Simulation summary

1. C18H10Br2N2 (space group P21/c, monoclinic): SCAN (remark: doubtful: it includes the strain energy of another functional's geometry) E_f -0.06 eV per atom
2. TaMnPd6 (space group P4/mmm), at 5 GPa: PBEsol+DMFT computed band-gap energy 0.00 eV
3. MoZr3C4 (space group I4/mmm, tetragonal): r2SCAN+SOC E_f -0.76 eV per atom
4. Ni6Co2FeMn (space group P21/m, monoclinic): r2SCAN mean density of states in a window of roughly ±0.4 eV centred on E_F 0.763 states/eV per atom, spin polarization near E_F -58.60 %, largest local magnetic moment (spin contribution) 3.619 μB
5. Al6CrZr (space group P4/mmm, tetragonal): optB88-vdW+SOC mean density of states in a window of roughly ±0.2 eV centred on E_F 0.423 states/eV per atom, largest local magnetic moment (spin contribution) 1.810 μB, maximum on-site orbital magnetic moment (absolute value) 0.009 μB
6. Zn2SnAs3 (space group Cm): MACE-MPA-0 (machine-learned potential) E_f -0.15 eV per atom
7. PdCu15 (space group P-6m2): LDA computed band-gap energy 0.00 eV
8. BiSrK (space group P4/nmm, tetragonal): TASK strong-absorption onset (α = 10 μm⁻¹) 3.137 eV, R at 589 nm 16.21 %, index of refraction at 589 nm 2.348, extinction coefficient at 589 nm 0.000, index of refraction at 193 nm 1.163, extinction coefficient at 193 nm 1.401
9. Ni2Y2CGe2 (space group C2/m, monoclinic): BEEF-vdW mean atomic volume 16.5 Å³ per atom
10. GaV3C (space group Cmcm, orthorhombic), at 6 GPa: rSCAN computed band-gap energy 0.00 eV
11. P (space group Pmna, orthorhombic): r2SCAN+D3(BJ) (remark: doubtful: it relaxed to a cell whose proportions differ from the given one's by over 8%) mean atomic volume 20.5 Å³ per atom; vs lab value: P (Cmce): volume = 19.03 Å³/atom (293 K, diffraction)
12. AlCu2Au (space group P4/mmm, tetragonal): EAM (force field) (remark: without LO-TO splitting) maximum zone-center phonon frequency (no LO-TO splitting) 269 cm⁻¹
13. MoHf3C4 (space group I4/mmm, tetragonal): r2SCAN mean density of states in a window of roughly ±0.2 eV centred on E_F 0.331 states/eV per atom, Hill-averaged shear modulus G_H 200.7 GPa, E_Hill 481.7 GPa, C11 574.5 GPa, C12 119.8 GPa, C13 116.8 GPa
14. MgAl2HfO6 (space group R3): r2SCAN Hill-averaged shear modulus G_H 112.5 GPa, E_Hill 284.1 GPa, C11 399.4 GPa, C12 170.8 GPa, C13 98.77 GPa
15. AuLaO2 (space group Pnnm, orthorhombic): HSE06 electron band mass 0.38 m0
16. chalcopyrite SnCdP2, +3.6% shear strain between [110] and [001]: PBEsol E_strained − E_unstrained 4.190 meV/atom, shear stress σ_s 1.491 GPa
17. TaInO4 (space group P21212, orthorhombic): HSE06 mass per unit volume 8.193 g cm⁻³, average nearest-neighbor distance 2.000 angstrom
18. GaCuZn2Se4 (space group Fmm2, orthorhombic): r2SCAN computed band-gap energy 1.04 eV
19. AgBGe4N4 (space group P-43m): r2SCAN frequency of the lowest Γ-point optical mode (negative values denote imaginary frequencies) -48.74 cm⁻¹
20. Ga2NiFe4 (space group R-3m, rhombohedral), +1.5% biaxial strain in the (0001) plane: MS-B86bl mean density of states in a window of roughly ±0.2 eV centred on E_F 0.529 states/eV per atom, spin polarization near E_F -7.67 %, largest local magnetic moment (spin contribution) 2.391 μB
21. C10H4F2O2S (space group Pnma, orthorhombic): r2SCAN+D3(BJ) mean atomic volume 11.1 Å³ per atom; vs lab value: volume = 11.22 Å³/atom (120 K, diffraction)
22. Sr2BiTaO6 (space group Amm2), on the lattice of Ba2BiTaO6: PBEsol (remark: doubtful) hole effective mass m_h* harmonically averaged over directions 0.624 m0
23. wurtzite ZnSe (space group P63mc, hexagonal): PET-MAD-S 1.6 (machine-learned potential) mean atomic volume 22.8 Å³ per atom; vs lab value: volume = 22.39 Å³/atom (diffraction)
24. Mg4La4N4SO3 (space group Cm): HSE06 computed lowest direct bandgap 1.949 eV